DFT results

Within HSE06@PBE, a (110) film of CdS (about 10 Å thick) is found to have a computed band gap E$_g$ of 2.5 eV. Ge3Si3N8 (C2) was studied in HSEsol, where its computed band gap E$_g$ equals 4.4 eV. In experiments on ZrSiO4 (I41/amd), the band gap is 6.5 eV (body-centred tetragonal, approximate experimental value). Within HSE06@PBE, ZrSiO4 (I41/amd) is found to have a computed band gap E$_g$ of 6.9 eV. Within HSE03, a (11-20) surface slab of AlBN$_2$ (~7 Å slab cut parallel to {110} of the cubic parent structure, with As occupying the outermost Al sites) is found to have a computed band gap E$_g$ of 3.1 eV. A (100) surface slab of Fe$_4$Ni (~12 Å slab cut parallel to {211} of the cubic parent structure, with Ru occupying the outermost Fe sites) was studied in PBEsol, where its computed band gap E$_g$ equals 0.0 eV. LaY5Nb2O14 (C2/m) was studied in PBE0@PBE, where its computed band gap E$_g$ equals 5.6 eV. Within LDA, a two-dimensional crystal of InGa$_5$Te$_6$ (Cm, #8) (2 ML) is found to have a computed band gap E$_g$ of 0.9 eV. Within PBE0, GaBAsN (Cm, #8) is found to have a computed band gap E$_g$ of 2.5 eV. CaCdSn2O6 (R3) was studied in PW91, where its computed band gap E$_g$ equals 1.9 eV. In experiments on MoSSe (Janus 1H monolayer, P3m1), the optical gap is 1.75 eV (monolayer, 77 K, photoluminescence). A two-dimensional crystal of 3R-MoSSe (2 ML) was studied in r2SCAN+rVV10, where its computed band gap E$_g$ equals 1.0 eV. Experimentally, bulk SiRu (P213) has a band gap of 0.26 eV (electrical transport). Within PBE, the (110) surface plane of CsCl-type SiRu (thickness t = 6.2 Å) is found to have a computed band gap E$_g$ of 0.0 eV. A two-dimensional crystal of BiSb$_3$Se$_3$Te$_3$ (Cm, #8) (2 ML) was studied in LDA, where its computed band gap E$_g$ equals 0.3 eV.